First-principles data

YInN₂ in Pmma, No. 51 by HSE06 => calculated band gap 1.35 eV
orthorhombic indium(II) sulfide in Pnnm, No. 58 by HSEsol => volume 23.5 Å³/atom; vs experimental value: volume 23.29 Å³/atom (diffraction)